Computed values

compound	space group	system	method	result	lab value
Sn₃Ge₅	Pm, monoclinic	-	DFT-PBE	formation energy 0.1 eV/atom	-
ReVS4	P-3m1	-	DFT-r2SCAN	magnetic moment 0.2 μB/atom	-
CdIn2S4	Fd-3m	-	DFT-PBE	electron effective mass 0.12 m_e	electron mass 0.19 m_e (single crystal, density-of-states mass from Seebeck and Hall measurements)
zinc-blende AlP	-	+1.6% biaxial strain in the (001) plane	PBE+D3(BJ)	calculated smallest direct gap 3.099 eV	unstrained AlP (zincblende, F-43m): smallest direct gap 3.62 eV (300 K, excitonic gap, photoluminescence)